Task: estimate the r2SCAN+rVV10 result for Li₅Pt₂ [P4/mbm, no. 127].
Answer: magnetic moment 0.0 μB per atom

Q: What does r2SCAN, from the optical spectrum give for Al₂Ba₃Ge₂ [Immm, no. 71]?
A: The free-carrier plasma frequency ωp is 2.03 eV.

Task: estimate the r2SCAN+U result for Co₂FeLiO₄ [I4̄2m, no. 121].
Answer: magnetic moment 0.1 μB per atom

Task: estimate the PBEsol, at 300 K with vibrations result for transjordanite (dinickel phosphide).
Answer: vibrationally corrected PBEsol equilibrium volume at 300 K 10.92 Å^3/atom
As measured, it has a volume of 11.17 Å³/atom (diffraction).

Q: What does DFT (r2SCAN) give for ordered Ge₀.₅Si₀.₅O₂ [P4̄2₁m, no. 113]?
A: The average electron effective mass is 0.39 m₀.

Q: What does hybrid DFT (HSE06) give for Pb2MgWO6 [R3]?
A: The magnetic moment is 0.0 μB per atom.

Q: What does r2SCAN+U give for AlBi₂CoO₆ [R3, no. 146]?
A: The density is 9.01 g/cc and the energy relative to competing phases is 88 meV/atom.

Q: What does a fit to the RPA's screening (on r2SCAN's bands) give for ordered CdGe₀.₅Si₀.₅As₂ [I4̄, no. 82]?
A: The screening wave vector is 1.19 Å⁻¹.

Task: estimate the r2SCAN+rVV10 result for LaSe₂Tl [Fd3̄m, no. 227].
Answer: average electron effective mass 0.74 m₀

Q: What does DFT (r2SCAN) give for cesium tellurate [P4₁22, no. 91]?
A: The cell volume per atom is 22 Å^3/atom.

Task: estimate the r2SCAN+rVV10 result for anti-Th3P4-type La₄Sb₃.
Answer: main component Vzz of the lanthanum EFG tensor -5.41 10²¹ V/m², La quadrupolar asymmetry parameter ηQ 0.00 and position of the highest-frequency ¹³⁹La NQR line 5.78 MHz

Q: What does DFT (r2SCAN) give for P₄Sr₃ [Fdd2, no. 43]?
A: The formation energy from the elements is -1.1 eV per atom.

Q: What does DFT (r2SCAN) give for Ba₃C₃N₃Rh [P6₃/m, no. 176]?
A: The cell volume per atom is 22 Å^3/atom.

Task: estimate the phonons alone in PBEsol, at 300 K result for GeNi₂Sr [R3̄m, no. 166].
Answer: electron mean free path at 300 K 9.7 nm

Q: What does r2SCAN+U give for Li₂O₃V [C2/c, no. 15]?
A: The cell volume per atom is 10 Å^3/atom.

Task: estimate the DFT (r2SCAN) result for Y2H2O [P-3m1].
Answer: electron-phonon resistivity at 300 K 17 uOhm cm

Q: What does hybrid DFT (HSE06) give for La₃O₆Sc [P2₁/c, no. 14]?
A: The computed smallest direct gap is 5.95 eV, the density is 6.10 g/cc and the energy relative to competing phases is 94 meV/atom.

Task: estimate the r2SCAN+rVV10 result for BiKP₂S₆ [Pc, no. 7].
Answer: density 3.56 g/cc and crystal binding energy relative to isolated atoms 3.52 eV per atom

Q: What does DFT (r2SCAN) give for InPb₂Yb₂ [Cmmm, no. 65]?
A: The cell volume per atom is 27 Å^3/atom.

Task: estimate the PBEsol, harmonic result for CdK₄P₂ [R3̄m, no. 166] (element: K).
Answer: lowest ω_opt(Γ) (PBEsol, negative if imaginary) 52 cm^-1, highest Γ-point phonon frequency without LO-TO splitting (PBEsol) 344 cm^-1, minimum phonon wavenumber over wave vectors that double the unit cell (DFT-PBEsol, negative when imaginary) 30 cm^-1, largest imaginary phonon frequency from PBEsol (shown as negative, 0 if none) 0 cm^-1, upper edge of the PBEsol phonon spectrum 372 cm^-1 and mean vibrational frequency calculated with the PBEsol functional 123 cm^-1
Measurements on CdK4P2 (R-3m) find a highest zone-centre phonon of 355 cm⁻¹ (powder, far-infrared absorption).

Task: estimate the Boltzmann equation in PET-MAD, on a structure that the potential relaxed and DFT didn't result for dipotassium tungstate [Fd3̄m, no. 227] (temperature: 300).
Answer: average lattice thermal conductivity at 300 K from the Boltzmann transport equation with a machine-learned potential 1.71 W m-1 K-1, lattice contribution to the thermal conductivity at 300 K, maximum over all directions (Boltzmann transport, machine-learnt potential) 1.71 W m-1 K-1, lowest directional lattice thermal conductivity at 300 K from the Boltzmann transport equation with a machine-learning interatomic potential 1.71 W m-1 K-1, mean phonon thermal conductivity κph at 300 K for isotopically pure material (Boltzmann transport, machine-learned force field) 1.73 W m-1 K-1, mean relative phonon linewidth at 300 K (BTE, machine-learning potential) 4.6 % and ratio of coherences' conductivity κC to total lattice thermal conductivity at 300 K (Boltzmann equation, machine-learned force field) 17 %

Task: estimate the DFT-PBE result for CuNiSnZr [F4̄3m, no. 216].
Answer: density 8.50 g/cc, energy relative to competing phases 154 meV/atom, crystal binding energy relative to isolated atoms 4.78 eV per atom and D(EF) 0.39 per eV per atom

Task: estimate the r2SCAN+rVV10 result for PbPt₃Tl₂ [P6/mmm, no. 191].
Answer: current spin polarization P (majority minus minority) 0.0 %, root mean square Fermi velocity 7.11 10⁵ m/s, smallest principal value of the plasma frequency tensor 3.96 eV, product of bulk resistivity and electron mean free path 12.8 10⁻¹⁶ Ω m², ρλ along the best axis 7.3 10⁻¹⁶ Ω m² and resistivity times electron mean free path along the axis where the product is largest 20.4 10⁻¹⁶ Ω m²

Q: What does DFT (r2SCAN) give for AlGaTi [I4₁/amd, no. 141]?
A: The volume-normalized absorption cross-section of a small spherical particle in water, averaged over λ = 700–1350 nm is 4.8 μm² per μm³ and the volume-normalized absorption cross-section of a small spherical particle in water, averaged over λ = 400–700 nm is 13.3 μm² per μm³.